First-principles data

crystal & symmetry & case & observed & functional & remark & calculated smallest direct gap [eV] \\
\hline
La$_{4}$O$_{4}$SSe & P2/m, no. 10 & - & - & DFT (LDA) & - & 2.666 \\
Ge$_{5}$N$_{8}$Si & Pm, no. 6 & under uniaxial strain of -1.5% in the [010] direction & - & HSE06@PBE & - & 4.058 \\
wurtzite AlP & - & - & AlP (phase not stated): smallest direct gap = 3.62 eV (77 K) & PBEsol+SOC & - & 2.240 \\
Na2ClBr & R-3m & +2% biaxial strain in the (10-10) plane & - & GW (G₀W₀@PBE) & - & 6.694 \\
CuNaTe & P4/nmm, no. 129 & - & - & DFT-PBE & - & 0.608 \\
Al$_{3}$BN$_{4}$ & Pm, no. 6 & pressurized to 4 GPa & - & BLYP & - & 4.652 \\
SeS2 & C2 & +1% biaxial strain in the (010) plane & - & r²SCAN+rVV10 & - & 1.925 \\
Al$_{2}$BaHfO$_{6}$ & Imm2, no. 44 & - & - & DFT (LDA) & - & 3.757 \\
BaLaLiO$_{6}$Te & F$\bar{4}$3m, no. 216 & pressurized to 16 GPa & - & DFT-r2SCAN & - & 4.588 \\
perovskite KZnF$_3$ & - & uniaxial [001] strain of -1% & - & GW (G₀W₀@PBE) & - & 8.942 \\
cubic double perovskite Ba$_{2}$BiO$_{6}$Sb & - & (001) in-plane biaxial strain of +2.4% & - & HSE06@PBE & - & 3.898 \\
PbSeO3 & P21/m & -0.8% biaxial strain in the (001) plane & unstrained PbSeO3 (P21/m): band gap = 3.17 eV & HSE06@PBE & - & 3.926 \\
AlGa$_{2}$N$_{3}$ & Cmc2$_{1}$, no. 36 & (001) in-plane biaxial strain of -0.8% & AlGa2N3 (alloy, P63mc): band gap = 4.09 eV (film, photoluminescence peak) & HSE06@PBE & - & 4.029 \\
SnSiO4 & Cmmm & on the lattice of GeSiO4 & - & DFT-r2SCAN & - & 5.229 \\
HfO$_{3}$Zn & R32, no. 155 & under uniaxial strain of +1.5% in the [0001] direction & - & TPSS & - & 3.721 \\
zinc-blende BP & - & - & BP (F-43m): smallest direct gap = 4.25 eV (film, photo- and electroreflectance) & GW (G₀W₀@PBE) & - & 4.324 \\
33R-CSi & - & - & CSi (cubic, F-43m): smallest direct gap = 6.0 eV (300 K) & GFN1-xTB (tight binding) & - & 3.038 \\
corundum-type In$_{2}$O$_{3}$ & - & (0001) in-plane biaxial strain of +2% & unstrained In2O3 (Ia-3): optical gap = 3.7 eV (roughly, the onset of strong absorption, above a weak onset, at an unstated temperature) & DFT-r2SCAN & - & 1.722 \\
CuTe$_{2}$Y & P3m1, no. 156 & (10$\bar{1}$0) in-plane biaxial strain of -1.2% & - & DFT-PBEsol & - & 1.095 \\
GaN$_{4}$ScY$_{2}$ & R3m, no. 160 & - & - & DFT-HSE06 & - & 2.401 \\
K2GaBO4 & F-43m & - & - & GW (G₀W₀@PBE) & - & 5.737 \\
Hf2Zr2S3Se5 & P3m1 & +3% biaxial strain in the (0001) plane, other dimensions held & - & DFT (LDA) & - & 0.971 \\
Al$_{5}$As$_{3}$P$_{2}$ & R3m, no. 160 & - & - & HSE03 & - & 2.819 \\
As$_{3}$Ga$_{2}$In$_{3}$P$_{2}$ & R3m, no. 160 & under biaxial strain of +1% in the (0001) plane, other dimensions fixed & - & DFT-r2SCAN & - & 0.220 \\
Al$_{3}$Ga$_{2}$In$_{3}$P$_{8}$ & Cm, no. 8 & (001) in-plane biaxial strain of -1.5% & - & DFT-r2SCAN & - & 1.716 \\
BC$_{2}$N & P222$_{1}$, no. 17 & (010) in-plane biaxial strain of -2.4% & - & GW (G₀W₀@PBEsol) & - & 3.534 \\
In2GeSiO7 & Cm & -1.5% biaxial strain in the (001) plane & - & GW (G₀W₀@PBE) & - & 4.517 \\
SiO2 & P6322 & -1.2% biaxial strain in the (0001) plane & unstrained SiO2 (P42/mnm): optical gap = 8.75 eV (single crystal, 290 K, optical absorption threshold) & DFT-PBE & - & 5.539 \\
MoS$_{4}$W & P$\bar{6}$m2, no. 187 & under biaxial strain of +3% in the (0001) plane, other dimensions fixed & unstrained MoS4W (alloy, P63/mmc): smallest direct gap = 1.85 eV (photoluminescence) & PBE0@PBE & - & 2.402 \\
CdI2-type Cl$_{2}$Mg & - & - & Cl2Mg (R-3m): band gap = 9.2 eV & DFT (LDA) & - & 5.433 \\
LaLuO$_{3}$ & P3m1, no. 156 & - & LaLuO3 (perovskite, Pnma): optical gap = 5.6 eV & GW (G₀W₀@PBE) & doubtful & 5.371 \\
Bi$_{2}$Ge$_{2}$Te$_{5}$ & Cm, no. 8 & under uniaxial strain of +1.5% in the [100] direction & - & DFT-r2SCAN & - & 0.480 \\